Computed values

LAK run on Be (P63/mmc) finished: density of states within about 0.2 eV of the Fermi level = 0.063 states/eV per atom
PET-OMAD-S (machine-learned potential) run on rock-salt RbBr (Fm-3m) finished: volume = 40.1 Å³ per atom [expt.: volume = 40.65 Å³/atom (diffraction)]
rev-vdW-DF2 run on trigonal ScCuS2 (P3m1, No. 156) finished: hole mass (harmonic mean over directions) = 0.488 m_e
DFT-PBEsol run on HfZrBSi (P4/mmm) finished: calculated band gap = 0.00 eV
PET-OMAD-S (machine-learned potential) run on hexagonal HfMoN2 (P-6m2, No. 187) (remark: without LO-TO splitting) finished: top optical phonon = 575 cm⁻¹
GFN1-xTB (tight binding) run on tetragonal ordered Ga0.5Al0.5P (P-4m2, No. 115) finished: elastic constant C44 = 46.06 GPa, Poisson's ratio (Hill average) = 0.278, Vickers hardness (empirical estimate) = 5.491 GPa, longitudinal speed of sound in a polycrystal = 6.274 km/s, transverse speed of sound in a polycrystal = 3.479 km/s, elastic Debye temperature = 412.3 K
DFT-PBEsol run on Li2O (Fm-3m), at 2.5 GPa finished: volume = 7.8 Å³ per atom [expt.: Li2O (Fm-3m) at ambient pressure: volume = 8.23 Å³/atom (diffraction)]
DFT-PBE run on B1 lithium bromide finished: volume = 20.9 Å³ per atom [expt.: volume = 20.81 Å³/atom (diffraction)]
PET-OMAD-S (machine-learned potential) run on HgF2 (Fm-3m) finished: volume = 14.1 Å³ per atom [expt.: volume = 14.17 Å³/atom (diffraction)]
GW (G₀W₀@PBE) run on tetragonal ordered Mg0.5Hg0.5S (P-4m2, No. 115), -3% uniaxial strain along [001] finished: calculated smallest direct gap = 1.988 eV
DFT (LDA) run on TlGaPAs (R3m) finished: energy of formation = -0.07 eV per atom
DFT-PBEsol run on CaRh2P2 (I4/mmm) finished: resistivity times mean free path, ρλ (along c) = 12.76 10⁻¹⁶ Ω m²
PET-OMAD-S (machine-learned potential) run on LuAsO4 (I41/amd) finished: volume = 13.1 Å³ per atom [expt.: volume = 12.53 Å³/atom (diffraction)]
DFT (LDA) run on hexagonal molybdenum monophosphide (P-6m2, No. 187), at 8 GPa finished: volume = 13.5 Å³ per atom [expt.: MoP (P-6m2) at ambient pressure: volume = 14.35 Å³/atom (diffraction)]
DFT-PBEsol run on AuCu3-type MgPd3 finished: Poisson's ratio (Hill average) = 0.357, longitudinal speed of sound in a polycrystal = 4.749 km/s, transverse speed of sound in a polycrystal = 2.239 km/s, elastic Debye temperature = 304.9 K
optB86b-vdW run on hexagonal NbVN2 (P-6m2, No. 187) finished: energy of formation = -1.28 eV per atom